Q: What does DFT (PBEsol) give for FeRh$_{3}$Ga$_{4}$ (Im$\bar{3}$m, cubic)?
A: The bulk modulus is 211 GPa.

Task: estimate the r2SCAN+rVV10 result for Mg$_{2}$Cd$_{2}$Te$_{3}$Se (C2, monoclinic).
Answer: bulk modulus 43 GPa

Q: What does DFT (r2SCAN) give for NaCuAl$_{2}$Te$_{4}$ (I$\bar{4}$, tetragonal)?
A: The bulk modulus is 41 GPa.

Task: estimate the r2SCAN+rVV10 result for Ba$_{2}$SrPbTe$_{4}$ (Pmma, orthorhombic).
Answer: bulk modulus 36 GPa

Q: What does DFT (r2SCAN) give for Mo$_{3}$CH$_{2}$ (Immm, orthorhombic)?
A: The bulk modulus is 282 GPa.

Q: What does r2SCAN+U give for VO$_{2}$ (I4/m, tetragonal)?
A: The bulk modulus is 148 GPa.
Measurements on VO2 (monoclinic M1, P21/c) find a bulk modulus of 194 GPa (single crystal, 300 K, single-crystal XRD equation of state).

Task: estimate the r2SCAN+rVV10 result for K$_{2}$PrSbS$_{4}$ (P$\bar{1}$, triclinic).
Answer: bulk modulus 34 GPa

Task: estimate the DFT (r2SCAN) result for CsRbCdSiSe$_{4}$ (Pca2$_{1}$, orthorhombic).
Answer: bulk modulus 23 GPa

Q: What does DFT (r2SCAN) give for Ti$_{3}$MnNi$_{12}$H$_{4}$ (P4/mmm, tetragonal)?
A: The bulk modulus is 203 GPa.

Task: estimate the r2SCAN+rVV10 result for Cs$_{6}$InSb$_{3}$ (P2$_{1}$/m, monoclinic).
Answer: bulk modulus 15 GPa

Task: estimate the r2SCAN+U result for Cu$_{2}$AsO$_{4}$ (P$\bar{1}$, triclinic).
Answer: bulk modulus 78 GPa

Task: estimate the r2SCAN+rVV10 result for NaBiW$_{2}$O$_{8}$ (P$\bar{1}$, triclinic).
Answer: bulk modulus 67 GPa

Task: estimate the r2SCAN+rVV10 result for MgHg$_{2}$CdSe$_{4}$ (I$\bar{4}$2m, tetragonal).
Answer: bulk modulus 52 GPa

Task: estimate the r2SCAN+U result for RbTl$_{3}$Cu$_{4}$O$_{4}$ (Cm, monoclinic).
Answer: bulk modulus 27 GPa

Task: estimate the r2SCAN+D4 result for GaGeSe (P63mc).
Answer: bulk modulus 36 GPa

Q: What does DFT (r2SCAN) give for BaSnP$_{2}$S$_{6}$ (P2$_{1}$, monoclinic)?
A: The bulk modulus is 23 GPa.